Calculated properties

[DFT (PBEsol)] AgIn₅, thin film exposing the (110) face, around 9 angstroms thick, outermost indium swapped out for gallium: mean nearest-neighbor separation = 2.801 Å, thickness d from the bottommost to the topmost atom = 7.810 Å, shortest interatomic distance between a substituted site and the remainder of the film = 2.747 Å
[r2SCAN meta-GGA] Ga₂Te₅ (I4/m): lattice parameter along the a axis = 8.139 Å, lattice constant c = 6.916 Å [experimental value: a = 7.913, c = 6.848 Å (X-ray diffraction)]
[DFT (PBEsol)] Mn6Co5Ge (Cmmm), (010) surface, 12.1 Å film: magnetic moment = 1.98 μB per atom
[SevenNet-0 (machine-learned potential)] Al₇P₃As₄ (P1), neutral H in an interstitial position (Hᵢ), relative to the pure elements, supercell of 28 atoms: formation energy = 0.94 eV
[r2SCAN meta-GGA] TiNbAlN (P-6m2): formation enthalpy = -1.08 eV per atom
[r2SCAN meta-GGA] KRuTeO6 (P312), neutral K interstitial, 27-atom cell (remark: not the ground state): total magnetization of the cell = 8 Bohr magnetons, maximum spin magnetic moment on a single atom = 1.673 Bohr magnetons
[DFT-LDA] Bi₃Sb₂Te₂(100) surface (C2/m), 14.4-Å-thick slab: electron work function = 4.00 eV
[DFT-LDA] Mg₄Zn₄SeTe₇ (Pmm2): effective mass of electrons = 0.13 m_0